DFT results

crystal; space group; case; method; remark; result; lab value
face-centered cubic Pd; -; -; revPBE; -; average volume per atom 15.5 Å³/atom; volume 14.71 Å³/atom (diffraction)
Co7 Ge6 Zr4; #229; -; DFT-PBE; doubtful: it includes the strain energy of another functional's geometry; formation enthalpy -0.60 eV atom⁻¹; -
Fe5CoPtCu; P4/mmm; -; SevenNet-0 (machine-learned potential); -; bulk elastic modulus 177 GPa; -
Co2 O4 Si1; #227; at a pressure of 8 GPa; DFT-PBE; -; computed bandgap energy 0.00 eV; -
TaNbRu2; P4mm; +1.5% biaxial strain in the (110) plane; PET-OMat-S (machine-learned potential); -; average volume per atom 16.4 Å³/atom; -
Hg1 Na2 O2; #139; (001) plane strained biaxially by +0.8%; HSE06@PBE; -; computed minimum direct band gap 3.307 eV; -
O6 Sn1 Sr2 Ti1; #123; initial symmetry P4/mmm; B3LYP; -; computed bandgap energy 3.63 eV; -
C1 Si1; #5; -; DFT-r2SCAN; -; minimum Si–neighbor distance d_min 1.853 Å; -
F6 K2 Na1 W1; #225; -; PET-OMat-S (machine-learned potential); -; average volume per atom 16.6 Å³/atom; -
NiAs-type CrSb; #194; at a pressure of 15 GPa; DFT-r2SCAN; doubtful; average volume per atom 18.2 Å³/atom; CrSb (P63/mmc) at ambient pressure: volume 19.88 Å³/atom (diffraction)
Al1 N2 W1; #164; -; DFT-PBEsol; -; computed bandgap energy 0.00 eV; -
C3 Nb4 Ta2; #8; -; MACE-MPA-0 (machine-learned potential); -; formation enthalpy -0.56 eV atom⁻¹; -
Al2 In1 N3; #36; ε_[001] = -1.5%, uniaxial; DFT-r2SCAN; doubtful; mh* (harmonic average over directions) 0.787 m_0; -
rutile TiO2; -; +2% strain along [100], no Poisson relaxation; DFT-PBEsol; -; "strain energy per atom 3.148 meV/atom; σ (uniaxial, tension positive) 5.375 GPa"; -
Al1 Cd1 In1 O4; #160; -; MACE-MPA-0 (machine-learned potential); -; average volume per atom 12.7 Å³/atom; -
B4 Ga3 O12 Sc1; #155; -; MACE-MPA-0 (machine-learned potential); without LO-TO splitting; maximum zone-center phonon frequency (no LO-TO splitting) 1276 cm⁻¹; -